Calculated properties

- Ge1 Pt3 Y1 (space group No. 99): PBEsol mean atomic volume 18.3 Å³ per atom
- F1 H5 Rb2 Sn1 (space group No. 107): r2SCAN mean atomic volume 17.5 Å³ per atom
- MnP-type vanadium monosulfide, -0.8% biaxial strain parallel to (010): r2SCAN mean atomic volume 13.4 Å³ per atom; vs lab value: unstrained VS (Pnma): volume 14.11 Å³/atom (diffraction)
- Al1 Sr2 Zn3 (space group No. 187), -2% biaxial strain parallel to (11-20): PBEsol mean atomic volume 23.9 Å³ per atom
- Ca2 Ge1 Se8 Sn1 Sr4 (space group No. 12): r2SCAN mean atomic volume 28.4 Å³ per atom
- Fe4 Ga5 Ir1 (space group No. 123): SevenNet-l3i5 (machine-learned potential) mean atomic volume 12.7 Å³ per atom
- La1 Mn2 (space group No. 227): HSE06 (remark: not the ground state; doubtful) mean atomic volume 25.9 Å³ per atom
- tin monoselenide (space group No. 221): rSCAN mean atomic volume 24.5 Å³ per atom; vs lab value: SnSe (Fm-3m): volume 27.27 Å³/atom (diffraction)
- Al1 In1 Se3 (space group No. 160): rev-vdW-DF2 mean atomic volume 25.1 Å³ per atom
- ordered Hf<sub>0.5</sub>Zr<sub>0.5</sub>Co<sub>2</sub> (space group No. 216): r2SCAN mean atomic volume 13.2 Å³ per atom
- Ba1 Ga2 Ge1 O6 (space group No. 146), 33% unlike-species pairs, R3 ordering: HSE06 mean atomic volume 14.3 Å³ per atom
- Al1 La1 O6 Pt1 (space group No. 149): BLYP mean atomic volume 13.8 Å³ per atom
- tellurium trioxide (space group No. 182): WC mean atomic volume 11.0 Å³ per atom; vs lab value: TeO3 (R-3c): volume 11.35 Å³/atom (diffraction)
- Pb3HgSSe3 (space group Pm): PBEsol mean atomic volume 32.2 Å³ per atom
- γ′-tetracobalt nitride, at 4 GPa: PBEsol mean atomic volume 9.7 Å³ per atom
- Co6 Hf4 Mg3 Zn1 (space group No. 6): HSE06 mean atomic volume 15.6 Å³ per atom
- Ir3 Pt4 Rh1 Sc4 Zn4 (space group No. 215): SCAN+rVV10 mean atomic volume 14.9 Å³ per atom
- triiron tetraselenide (space group No. 176): PET-OMat-S (machine-learned potential) mean atomic volume 18.5 Å³ per atom; vs lab value: Fe3Se4 (C2/m): volume 17.70 Å³/atom (diffraction)
- Rb2Sn2SbBi (space group P3m1): PBEsol+D3(BJ) mean atomic volume 36.5 Å³ per atom
- Pd4AuIn (space group C2/m): r2SCAN mean atomic volume 16.1 Å³ per atom
- Ge5 In2 Sn3 Sr4 Zn6 (space group No. 42), -0.75% biaxial strain parallel to (001): PET-OMat-S (machine-learned potential) mean atomic volume 23.9 Å³ per atom
- C2 F6 Se1 (space group No. 11), at 3 GPa: HSE06+D3 (remark: doubtful: two programs disagree under rev-vdW-DF2) mean atomic volume 12.5 Å³ per atom
- Ag4 Ba2 Bi4 Ca1 Sr1 (space group No. 12): r2SCAN mean atomic volume 30.9 Å³ per atom
- Nb5WMo4 (space group P4/mmm): HSE06 mean atomic volume 16.5 Å³ per atom